* monoclinic TiPtSi₂ (#6): GGA-PBEsol density of states within about 0.4 eV of the Fermi level 0.601 states/eV per atom
* hexagonal Zr₅CuPb₃ (#193), -0.5% isotropic strain within the (0001) plane: GGA-PBE density of states within about 0.4 eV of the Fermi level 0.785 states/eV per atom, energy relative to the unstrained cell 0.778 meV/atom, mean in-plane stress, positive in tension -1.206 GPa
* cubic rubidium cobalt fluoride (RbCoF₃) (#221): RPBE (remark: doubtful) density of states within about 0.4 eV of the Fermi level 0.770 states/eV per atom
* monoclinic Hf₂WTiO₈ (#12), +1.6% isotropic strain within the (010) plane: GGA-PBE (remark: doubtful) density of states within about 0.4 eV of the Fermi level 0.521 states/eV per atom
* monoclinic TiNb₂N₃ (#12), +1% isotropic strain within the (001) plane: GGA-PBEsol density of states within about 0.4 eV of the Fermi level 0.447 states/eV per atom, energy relative to the unstrained cell 3.602 meV/atom, mean in-plane stress, positive in tension 5.597 GPa
* monoclinic tungsten dioxide (WO₂) (#14): GGA-PBE density of states within about 0.4 eV of the Fermi level 0.207 states/eV per atom
* tetragonal iron (Fe) (#139), under biaxial strain of +2.4% in the (001) plane, other dimensions fixed: GGA-PBE density of states within about 0.4 eV of the Fermi level 1.421 states/eV per atom, highest zone-centre vibration of the computed cell 251.4 cm⁻¹, largest spin moment on one atom 1.700 μB, energy relative to the unstrained cell 19.70 meV/atom, mean in-plane stress, positive in tension 11.57 GPa [lab value: unstrained Fe (γ (fcc), Fm-3m): ordered moment = 0.7 μB (for Fe, approximate, metastable γ-Fe at low temperature)]
* tetragonal Rh₂Ni₃Al₁₀ (#123): GGA-PBEsol density of states within about 0.4 eV of the Fermi level 0.413 states/eV per atom
* Mo3ReS8 (Imm2), +1.5% biaxial strain in the (010) plane: rSCAN density of states within about 0.4 eV of the Fermi level 0.243 states/eV per atom
* monoclinic ordered Mg₁.₅Cd₀.₅CuTe₃ (#6): GGA-PBE (remark: doubtful) density of states within about 0.4 eV of the Fermi level 0.481 states/eV per atom
* cubic manganese ditelluride (MnTe₂) (#205): LAK density of states within about 0.4 eV of the Fermi level 0.505 states/eV per atom, spin polarisation near the Fermi level 9.35 %, largest spin moment on one atom 3.909 μB [lab value: ordered moment = 5 μB (cubic, for Mn, 4.2 K)]
* HfFe6Ge6 (P6/mmm), spins alternating (0001) planes: r²SCAN+rVV10 density of states within about 0.4 eV of the Fermi level 0.386 states/eV per atom, largest spin moment on one atom 2.411 μB [lab value: HfFe6Ge6 (P6/mmm): ordered moment = 1.9 μB (for Fe, powder neutron diffraction at low temperature)]
* monoclinic ordered Hf₀.₂₅Ti₀.₇₅Ge₀.₅Si₁.₅ (#3): GGA-PBE density of states within about 0.4 eV of the Fermi level 0.363 states/eV per atom
* monoclinic ordered ZrSbTe₀.₅Se₀.₅ (#11), at p = 3 GPa: r²SCAN density of states within about 0.4 eV of the Fermi level 0.483 states/eV per atom
* PtNi7Si8 (Cm), at 7.5 GPa: SCAN density of states within about 0.4 eV of the Fermi level 0.263 states/eV per atom
* NbW3S4Se4 (Pm), +0.75% uniaxial strain along [010]: GFN1-xTB (tight binding) density of states within about 0.4 eV of the Fermi level 0.310 states/eV per atom, energy relative to the unstrained cell 0.468 meV/atom, uniaxial stress, positive in tension 1.104 GPa